DFT results

Crystal  Symmetry  System  Method  Remark  Result  expt.
Ti2SiGe  C2/m  +5.4% shear strain between [001] and [010]  LDA  doubtful  average electron speed at the Fermi level 3.423 10⁵ m/s  -
NbVP2  Imm2, orthorhombic  -  rVV10  -  average electron speed at the Fermi level 2.383 10⁵ m/s  -
gallium dichloride (GaCl2)  Pnna, orthorhombic  +3% biaxial strain in the (001) plane  PBEsol  doubtful  mh* (harmonic average over directions) 1.762 m_0  -
L12 Ni3Fe  -  -  PBE  -  magnetization M 1.19 μB/atom  saturation moment per atom 1.2 μB (Cu3Au type, ordered, approximate)
bismuth tantalate (BiTaO4)  Cmmm, orthorhombic  -  PW91  -  E_f -2.20 eV atom⁻¹  -
Ni3Sn4  C2/m  at 3 GPa  PBE  -  lattice parameter along the a axis 12.19 Å; b 4.061 Å; cell parameter along the c axis 5.229 Å; theoretical density 8.660 g/cc; ⟨dNN⟩ 2.589 Å; distance from nickel to the closest atom in its first coordination shell 2.534 Å  Ni3Sn4 (C2/m): a = 12.214, b = 4.06, c = 5.219 Å (diffraction, on the paper's own axes); Ni3Sn4 (C2/m) at ambient pressure: density 8.64 g/cm³
In4TeSeS2  -  sheet  LDA  doubtful  valence band maximum below the vacuum level 6.08 eV  -
MgLu2Ga  Fm-3m, cubic  on the lattice of MgLu2Al  MACE-MPA-0 (machine-learned potential)  -  VRH shear modulus G 27.02 GPa; Hill-averaged Young's modulus 69.04 GPa; single-crystal elastic constant C11 72.58 GPa; single-crystal elastic constant C12 41.26 GPa; single-crystal elastic constant C44 38.94 GPa; ν (Hill average) 0.277  -
PtPdTe4  P21/c  +1.2% uniaxial strain along [001]  HSE06  -  theoretical bandgap 0.00 eV  -
ordered Ta0.6Nb0.4C  C2/m, monoclinic  -  MACE-MPA-0 (machine-learned potential)  -  VRH shear modulus G 202.5 GPa; Hill-averaged Young's modulus 512.3 GPa; ν (Hill average) 0.265; isotropic aggregate VP 7.391 km s⁻¹; transverse wave speed cT in a polycrystalline solid 4.179 km s⁻¹; elastic-constant Debye temperature TD 616.7 K  -
Ni5Pd3  I4/mmm, tetragonal  -  PBE  -  DOS within ~0.2 eV of EF 1.658 states/eV per atom; spin polarization P close to the Fermi level -80.59 %; largest on-site spin moment 0.855 μB  -
ferberite (iron tungstate)  -  spins alternating (001) planes  LAK  doubtful  DOS within ~0.4 eV of EF 0.512 states/eV per atom  -